{"formula": "triclinic WTe8Se7O32", "sg": "No. 1", "xc": "HSE06 hybrid DFT", "theoretical least direct gap [eV]": 3.70}
{"formula": "monoclinic CuZnGaSe3", "sg": "No. 8", "xc": "HSE06 hybrid DFT", "theoretical least direct gap [eV]": 1.19, "theoretical band gap with spin-orbit coupling [eV]": 1.16}
{"formula": "rhombohedral ordered GeTe0.25Se0.75", "sg": "No. 160", "xc": "HSE06 hybrid DFT", "theoretical least direct gap [eV]": 0.37, "theoretical band gap with spin-orbit coupling [eV]": 0.23}
{"formula": "monoclinic ScV3O9", "sg": "No. 11", "xc": "HSE06 hybrid DFT", "theoretical least direct gap [eV]": 1.92}
{"formula": "monoclinic CuAlOS", "sg": "No. 14", "xc": "HSE06 hybrid DFT", "theoretical least direct gap [eV]": 2.35}
{"formula": "orthorhombic MgSiAsP", "sg": "No. 24", "xc": "HSE06 hybrid DFT", "theoretical least direct gap [eV]": 1.89}
{"formula": "monoclinic thulium pentaphosphide (TmP5)", "sg": "No. 11", "xc": "HSE06 hybrid DFT", "remark": "4f levels left out", "theoretical least direct gap [eV]": 1.29, "theoretical band gap with spin-orbit coupling [eV]": 0.65}
{"formula": "La3BeInS7", "sg": "P63", "xc": "HSE06 hybrid DFT", "theoretical least direct gap [eV]": 2.66, "theoretical band gap with spin-orbit coupling [eV]": 2.52}
{"formula": "cubic pyrochlore scandium pyrogermanate", "xc": "HSE06 hybrid DFT", "theoretical least direct gap [eV]": 5.71}
{"formula": "tetragonal ordered In0.75Al0.25P", "sg": "No. 115", "lab value": "In0.75Al0.25P (alloy, P63mc): band gap = 2.05 eV (nanostructure, 300 K, cathodoluminescence)", "xc": "HSE06 hybrid DFT", "theoretical least direct gap [eV]": 1.89, "theoretical band gap with spin-orbit coupling [eV]": 1.85}
{"formula": "hexagonal lanthanum oxysulfide", "xc": "HSE06 hybrid DFT", "theoretical least direct gap [eV]": 4.42, "theoretical band gap with spin-orbit coupling [eV]": 4.05}
{"formula": "Dy2S3", "sg": "Pnma", "lab value": "band gap = 1.77 eV (orthorhombic)", "xc": "r2SCAN meta-GGA", "remark": "4f levels left out", "theoretical least direct gap [eV]": 0.93}